Calculated properties

TiOsP [P-62m], niobium atom occupying a titanium lattice site (Nb_Ti), 11.1% Nb substitution by DFT (PBE) => density of states within about 0.4 eV of the Fermi level 0.595 states/eV per atom
rock-salt silver chloride, (110)-oriented surface, 3.8 Å thick film by DFT (PBEsol) => mean distance to the nearest neighbour 2.536 Å, distance between the film's outermost nuclei 2.267 Å, shortest distance between two atoms 2.536 Å
CoCu2 [C2/m], (110)-oriented surface, 4.7 Å thick film by r2SCAN meta-GGA (remark: doubtful: it includes the strain energy of another functional's geometry) => surface energy 2.06 J/m2
TaC, (001) film, about 11 Å thick, with Ti for the outermost Ta by DFT (PBEsol) => density of states within about 0.2 eV of the Fermi level 0.401 states/eV per atom
Tl2As2SnS6 [P-3], neutral S-on-Tl antisite, 33-atom cell, from the pure elements by MACE-MPA-0 (machine-learned potential) => formation energy 1.67 eV
MgLaGa [P31m], neutral La vacancy, 27-atom cell by r2SCAN meta-GGA => density of states within about 0.4 eV of the Fermi level 0.495 states/eV per atom
MnFeCl4 [C2/m] by rVV10 => density of states at the Fermi level 0.837 states/eV per atom, spin polarisation near the Fermi level -100 %, largest spin moment on one atom 4.344 μB
CrBr3 (chromium tribromide), atomically thin sheet by PBE+rVV10L+U => largest spin moment on one atom 3.075 μB
CdZnSnO4 [Pmc21] by DFT (PBE) => formation energy -1.35 eV/atom
C54 titanium disilicide [Fddd], (001)-oriented surface, 10.7 Å thick film by SevenNet-0 (machine-learned potential) => surface energy 1.24 J/m2
2H-WSe2 [P63/mmc], neutral W vacancy, 24-atom cell, W-rich by r2SCAN+rVV10 => formation energy 5.04 eV
fluorite-type niobium dihydride, neutral hydrogen vacancy (V_H), 48-atom simulation cell by r2SCAN meta-GGA => mean outward shift of the defect site's first shell of neighbours -0.033 Å, largest shift of a host atom 0.033 Å
rock-salt hafnium carbide [Fm-3m], scandium atom occupying a hafnium lattice site (Sc_Hf), 1 out of 16 by DFT-LDA => lattice constant a 4.578 Å, mean distance from the doped site to its 6 nearest neighbours 2.306 Å, change in volume per atom -0.033 %
Cs2SnPbCl3Br3 [Pm] by PET-MAD-S 1.6 (machine-learned potential) => volume 37.1 Å³/atom
Cu3Se2 [P-421m], (100)-oriented surface, 12.8 Å thick film by DFT (PBEsol) => density of states within about 0.2 eV of the Fermi level 0.733 states/eV per atom
TaNbAsP [Cm] by r2SCAN meta-GGA => mean distance from P to its 6 nearest neighbours 2.553 Å, mean distance from As to its 6 nearest neighbours 2.607 Å
GeSi2N4 [Pm], sulfur atom occupying a nitrogen lattice site (S_N) (site 5 of 8), 1 out of 16 by MACE-MPA-0 (machine-learned potential) => substitution energy 2.62 eV
MgSnI4Br2, atomically thin sheet by PBE+D3 => electron affinity 5.32 eV
CoCuSi4 [R-3m], neutral copper vacancy (V_Cu), 24-atom simulation cell, with respect to the elemental phases by DFT-LDA (remark: doubtful: it includes the strain energy of another functional's geometry) => formation energy 1.10 eV
NiAs-type chromium monotelluride, (10-10)-oriented surface, 7.0 Å thick film by CHGNet 0.3.0 (machine-learned potential) => surface energy 0.17 J/m2
gamma-aluminum hydride, (010)-oriented surface, 7.3 Å thick film by HSE03 (remark: doubtful: the cells may differ in a second way, such as a distortion that only some of them made, so their differences needn't come from the stated change) => calculated band gap 3.64 eV [experimental value: bulk AlH3 (R-3c): optical gap 3.72 eV (powder, UV-vis diffuse reflectance absorption edge)]
LiYAlSi2 [Imm2] by DFT (PBEsol) => density of states within about 0.2 eV of the Fermi level 0.473 states/eV per atom
Pt3Se2Te4 [Cm], neutral selenium vacancy (V_Se) (site 2 of 2), 27-atom simulation cell by r2SCAN meta-GGA => mean outward shift of the defect site's first shell of neighbours 0.103 Å, largest shift of a host atom 0.220 Å
CuAu-ordered Ga2SbAs [P-4m2], neutral Sb interstitial, 32-atom cell by DFT (PBE) => largest shift of a host atom 1.506 Å
Al2CO (aluminum monoxycarbide) [P-6m2], (11-20)-oriented surface, 3.5 Å thick film by MACE-MPA-0+D3(BJ) (machine-learned potential) => surface energy 1.63 J/m2
rock-salt hafnium nitride [Fm-3m], (001)-oriented surface, 9.1 Å thick film by DFT (PBE) => surface energy 1.53 J/m2
AuCu2Sn [Cmcm], (010)-oriented surface, 9.6 Å thick film by DFT (PBEsol) => mean distance to the nearest neighbour 2.645 Å, distance between the film's outermost nuclei 8.015 Å, shortest distance between two atoms 2.604 Å
Ag3Cl2Br [Immm], (100)-oriented surface, 8.0 Å thick film by HSE06@PBE => calculated band gap 2.56 eV
3C-silicon carbide [F-43m], phosphorus atom occupying a carbon lattice site (P_C), 1 out of 16 by DFT (PBEsol) (remark: doubtful) => net spin moment of the cell 0.326 μB, largest spin moment on one atom 0.003 μB
LiPF6 [R-3], Ge substituting for P, under +3% of biaxial strain in the (0001) plane (on the ordered crystal's own axes), 1 in 4 by DFT (PBE) => lattice constant a 5.219 Å, lattice constant c 12.92 Å, mean distance from the doped site to its 6 nearest neighbours 1.820 Å, change in volume per atom 2.499 %
c-boron phosphide by DFT (PBEsol) (remark: doubtful: it includes the strain energy of another functional's geometry) => formation energy -0.44 eV/atom [experimental value: formation enthalpy -115 kJ/mol (give or take 0.024, from β-rhombohedral boron and white phosphorus, at 298 K, by fluorine combustion calorimetry)]
Ga2Al3P4As [R3m], (11-20)-oriented surface, 5.9 Å thick film by DFT (PBE) => electron affinity 5.02 eV